Simulation summary

crystal  symmetry  case  functional  remark  ω_max(Γ) [1/cm]  observed
MoIr  P4/mmm  -  r2SCAN  without LO-TO splitting  164  -
MgBePH  P3m1  -  PBEsol  without LO-TO splitting  1495  -
MoGeO2  R-3m  uniaxial [11-20] strain of -3%, laterally clamped  PBEsol  without LO-TO splitting  601  -
AlZn3  R-3m  -  r2SCAN  without LO-TO splitting  263  -
SrZn2Al2  I4/mmm  -  SevenNet-0 (machine-learned potential)  without LO-TO splitting  207  -
AuInAt4  I-4  at the lattice parameters of AgInAt4  r2SCAN  without LO-TO splitting  150  -
BeCd2Zn2Se5  Imm2  -  PET-MAD-S 1.6 (machine-learned potential)  without LO-TO splitting  484  -
Ga3AlPN3  Pm  uniaxially strained by +1.6% along [100]  PBEsol  without LO-TO splitting  610  -
MgTaF6  Fm-3m  -  PBEsol  without LO-TO splitting  673  -
ScInN2  R-3m  -  PBEsol  without LO-TO splitting  582  -
CdZn2S2Se  C222  under biaxial strain of +0.5% in the (001) plane  Stillinger-Weber (force field)  doubtful: it relaxed to a cell whose proportions differ from the given one's by over 8%; without LO-TO splitting  383  -
tetragonal zircon BVO  -  -  MACE-MPA-0 (machine-learned potential)  without LO-TO splitting  866  highest zone-centre phonon 858 cm⁻¹ (Raman)
GeSi5  Imm2  uniaxially strained by -0.75% along [010]  r2SCAN  without LO-TO splitting  513  -
SrNiZnGa  R3m  at the lattice parameters of SrAgZnGa  PBEsol  without LO-TO splitting  178  -
SiGe9  I-4m2  +1.6% uniaxial strain along [110]  LDA  without LO-TO splitting  397  -
MgLa2GeO6  R-3  -  r2SCAN  without LO-TO splitting  725  -